C8H14Cl4O5Sn2 (P-1, No. 2) by r2SCAN+rVV10 → average volume per atom 12.4 A^3/atom
LiCaSn (P-6m2, No. 187) by r2SCAN meta-GGA → average volume per atom 25.0 A^3/atom
WCoNi (Imm2, No. 44) by r2SCAN meta-GGA → average volume per atom 12.3 A^3/atom
C22H14 (P21) by r2SCAN+rVV10 → average volume per atom 9.2 A^3/atom; vs experiment: volume 9.80 Å³/atom (diffraction)
Y4Pd3Pt (Pm, No. 6) by r2SCAN meta-GGA → average volume per atom 22.2 A^3/atom
Y2CI2 (P-3m1, No. 164) by r2SCAN+rVV10 → average volume per atom 27.0 A^3/atom
C12H12F4I2N2 (P-1, No. 2) by r2SCAN+rVV10 → average volume per atom 11.4 A^3/atom
La6BiAs5 (C2/m, No. 12) by r2SCAN+rVV10 → average volume per atom 30.5 A^3/atom
RbKNiH6 (P3m1) by r2SCAN+rVV10 → average volume per atom 13.6 A^3/atom
Ti6Fe5Ir (Immm) by r2SCAN meta-GGA → average volume per atom 13.4 A^3/atom
Mn6O7F5 (P1, No. 1) by r2SCAN+U → average volume per atom 10.9 A^3/atom
TiW2 (P-3m1) by r2SCAN meta-GGA → average volume per atom 15.9 A^3/atom
Ca3SbP (C2/m, No. 12) by r2SCAN+rVV10 → average volume per atom 30.5 A^3/atom
KAgY2Br8 (P2/m) by r2SCAN+rVV10 → average volume per atom 32.7 A^3/atom
Na2PmErTe4 (P2/m) by r2SCAN+rVV10 → average volume per atom 31.5 A^3/atom
Li3Np3RuS8 (R-3m, No. 166) by r2SCAN meta-GGA → average volume per atom 21.1 A^3/atom